1. Si7C [I-42m, #121], at 7.5 GPa: HSE06 hybrid DFT calculated smallest valence-to-conduction band gap at the same k-point 0.905 eV
2. 2H-aluminum nitride, +2.25% shear strain between [0001] and [11-20]: BEEF-vdW energy relative to the unstrained structure 1.935 meV per atom, shear stress 2.590 GPa
3. Ti2NbTaC2 [P3m1, #156]: HSE06 hybrid DFT calculated energy gap 0.0 eV
4. ZrBaP2O8 [C2/m, #12], on the lattice of BaGeP2O8: rev-vdW-DF2 calculated smallest valence-to-conduction band gap at the same k-point 4.555 eV
5. MgZnGe2O6 [C2/c]: r2SCAN meta-GGA E_form -2.0 eV/atom
6. vanadium disulfide [R-3m, #166], on the lattice of NbS2: rVV10 density of states within about 0.2 eV of the Fermi energy 0.460 states/eV per atom, average Fermi velocity 1.222 10⁵ m/s, DOS spin polarization near EF 81.92 %, maximum spin magnetic moment on a single atom 1.053 Bohr magnetons
7. SnSi2Ge3N8 [Pm, #6]: mBEEF (remark: doubtful) hole conductivity effective mass (directional harmonic mean) 1.501 mₑ
8. K2TeSe3 [Cc, #9]: r2SCAN meta-GGA (remark: doubtful: it relaxed to a cell whose proportions differ from the given one's by over 8%) calculated smallest valence-to-conduction band gap at the same k-point 2.357 eV
9. MnLaAs [P4/nmm, #129]: LDA (VWN) density of states within about 0.2 eV of the Fermi energy 0.928 states/eV per atom, DOS spin polarization near EF -23.10 %, maximum spin magnetic moment on a single atom 1.591 Bohr magnetons
10. YAlCO [R-3m]: HSE12 conduction-band effective mass 0.40 mₑ
11. NbS [P-6m2]: optB88-vdW E_form -1.1 eV/atom
12. ZnHgMg2S4 [P-4m2, #115]: DFT (PBEsol) E_form -1.0 eV/atom
13. PbO2 [Fm-3m]: MS1 density of states within about 0.2 eV of the Fermi energy 0.293 states/eV per atom, average Fermi velocity 2.087 10⁵ m/s, energy per atom referenced to the Pnnm structure 136.7 meV per atom
14. CsCl-type FeCo: r2SCAN meta-GGA cell volume per atom 11 Å3/atom [experiment: volume 11.66 Å³/atom (diffraction)]
15. barium disulfide [Immm, #71], +1.2% biaxial strain in the (010) plane: WC energy relative to the unstrained structure 2.149 meV per atom, mean in-plane stress (negative in compression) 0.959 GPa
16. HfSn2 [Cmcm], -0.75% biaxial strain in the (001) plane: HSE06 hybrid DFT lowest optical-branch frequency at the BZ center (negative for an imaginary mode) 63.30 cm-1
17. Nb4Mn [I4/m]: r²SCAN+rVV10 cell volume per atom 16 Å3/atom
18. InTi2NbB [P4/mmm, #123], on the lattice of HfTi2InB: TM calculated energy gap 0.0 eV
19. CuAgZnGeS4 [I-4], +3.38% shear strain between [110] and [001]: DFT (PBEsol) calculated energy gap 0.3 eV
20. Co3Si [P6_3/mmc, #194], +2.4% uniaxial strain along [0001], other dimensions held: r2SCAN meta-GGA lowest optical-branch frequency at the BZ center (negative for an imaginary mode) 52.66 cm-1
21. Ba2SeH2 [I4/mmm, #139]: BEEF-vdW cell volume per atom 25 Å3/atom
22. Au2Ru3OsSc6 [I4mm, #107]: DFT (PBEsol) calculated energy gap 0.0 eV
23. K6Fr2Te3Se [Fmm2, #42]: DFT (PBEsol) static εr 7
24. K2SnNbO6 [Fm-3m]: DFT (PBEsol) E_form -2.1 eV/atom